Simulation summary

- Pt3Al (P4/mbm, no. 127): r²SCAN volume 14.8 Å³/atom
- Nb10Ni2Sn6O (P-62m), no spin: r²SCAN volume 17.8 Å³/atom
- NaBiMoO6 (R3, no. 146): r²SCAN+U volume 13.1 Å³/atom
- InAlSiS4 (I222, no. 23): r²SCAN volume 25.8 Å³/atom
- BaHfSe3 (P63/mmc, no. 194): PBE volume 28.9 Å³/atom
- ilmenite sodium bismuthate (R-3, no. 148): PBEsol volume 14.5 Å³/atom [observed: volume = 14.31 Å³/atom (diffraction)]
- NbPS (Immm, no. 71): PBE volume 16.4 Å³/atom [observed: volume = 16.08 Å³/atom (diffraction)]
- Nb2SiTe2 (R3m, no. 160): r²SCAN+rVV10 volume 22.5 Å³/atom
- NaLuS2 (sodium lutetium sulfide) (R-3m, no. 166): r²SCAN volume 21.6 Å³/atom [observed: volume = 21.49 Å³/atom (293 K, diffraction)]
- NaReN2 (P-6m2, no. 187): r²SCAN volume 10.5 Å³/atom
- As4TeSe5 (P21): r²SCAN+rVV10 volume 26.9 Å³/atom
- Na3PO4 (trisodium phosphate) (R3c, no. 161): r²SCAN volume 12.6 Å³/atom